{"formula": "lithium iron fluoride LiFeF4", "sg": "Cmmm", "case": "+1.6% strain along the [100] axis, no transverse cell relaxation", "xc": "PBEsol+DMFT", "calculated E_gap [eV]": 5.57}
{"formula": "tetragonal SiS2", "sg": "I-42d", "case": "+1.6% equibiaxial strain in (001), other strain components zero", "xc": "mBJ", "calculated E_gap [eV]": 4.25}
{"formula": "PdCoO2 delafossite", "case": "+1.5% strain along the [0001] axis, no transverse cell relaxation", "observed": "unstrained PdCoO2 (R-3m): band gap 0 eV (a metal, no gap)", "xc": "DFT-HSE06", "calculated E_gap [eV]": 0.00}
{"formula": "ordered Cd0.25Zn0.75O", "sg": "P-4m2", "observed": "Cd0.25Zn0.75O (alloy, P63mc): band gap 2.46 eV (film, near-band-edge luminescence)", "xc": "LDA+U", "calculated E_gap [eV]": 0.75}
{"formula": "intermetallic HfTaAl2", "sg": "Cmmm", "case": "same cell size and shape as TiTaAl2", "xc": "DFT-r2SCAN", "calculated E_gap [eV]": 0.00}
{"formula": "In2Ga2BAs5", "sg": "I-4m2", "case": "+3% uniaxial strain along [110]", "xc": "PBEsol+D3(BJ)", "calculated E_gap [eV]": 0.00}
{"formula": "rubidium scandium fluoride RbSc2F7", "sg": "Cmmm", "xc": "DFT-HSE06", "calculated E_gap [eV]": 8.28}
{"formula": "calcium aluminum arsenide CaAl2As2", "sg": "R-3m", "xc": "DFT-PBEsol", "remark": "doubtful: the gap is so narrow that the bands may be crossed or inverted", "calculated E_gap [eV]": 0.10}
{"formula": "InAlPAs", "sg": "R3m", "xc": "GLLB-SC", "calculated E_gap [eV]": 2.24}
{"formula": "Hf2Zr2CN3", "sg": "P4/mmm", "case": "same cell size and shape as Hf2Nb2CN3", "xc": "DFT-HSE06", "calculated E_gap [eV]": 0.00}
{"formula": "SnPb3Se2Te2", "sg": "Fmm2", "xc": "DFT-HSE06", "calculated E_gap [eV]": 0.40}
{"formula": "LiLuC2O6", "sg": "R-3", "case": "[0001] axis strained uniaxially by +2.4%", "xc": "DFT-HSE06", "calculated E_gap [eV]": 6.59}
{"formula": "barium scandium sodium oxide Ba2ScNaO4", "sg": "P4/mmm", "xc": "DFT-r2SCAN", "calculated E_gap [eV]": 1.16}
{"formula": "SrNiGeZn2", "sg": "Cmcm", "xc": "DFT-HSE06", "calculated E_gap [eV]": 0.00}
{"formula": "Cs2H2STe", "sg": "Pm", "xc": "evGW0@r2SCAN", "calculated E_gap [eV]": 5.25}
{"formula": "silver rhodium lead sulfide AgRhPbS4", "sg": "Imma", "xc": "DFT-HSE06", "calculated E_gap [eV]": 0.79}
{"formula": "intermetallic FeRh2In", "sg": "R-3m", "xc": "AM05+SOC", "remark": "not the ground state", "calculated E_gap [eV]": 0.00}
{"formula": "orthorhombic MoB", "observed": "band gap 0 eV (β, metallic, no gap)", "xc": "rev-vdW-DF2", "calculated E_gap [eV]": 0.00}
{"formula": "magnesium zinc oxide MgZn2O3", "sg": "P3m1", "case": "biaxially strained by +1% in the (0001) plane", "observed": "MgZn2O3 (alloy, P63mc): band gap 3.99 eV (film, optical transmission)", "xc": "DFT-r2SCAN", "calculated E_gap [eV]": 1.74}
{"formula": "Al5P2Sb3", "sg": "R3m", "case": "on the lattice of Ga5P2Sb3", "xc": "GAM", "calculated E_gap [eV]": 0.27}
{"formula": "Sr2GeO4", "sg": "I4/mmm", "case": "biaxially strained by +0.5% in the (001) plane", "xc": "DFT-PBEsol", "calculated E_gap [eV]": 2.76}
{"formula": "intermetallic NbNiSn", "sg": "P63/mmc", "xc": "DFT-HSE06", "calculated E_gap [eV]": 0.00}
{"formula": "tantalum titanium tin carbide TaTiSn2C4", "sg": "P3m1", "xc": "optPBE-vdW", "calculated E_gap [eV]": 0.00}
{"formula": "Ga3P2As", "sg": "P3m1", "case": "biaxially strained by -1.5% in the (0001) plane", "xc": "r2SCAN0", "calculated E_gap [eV]": 2.77}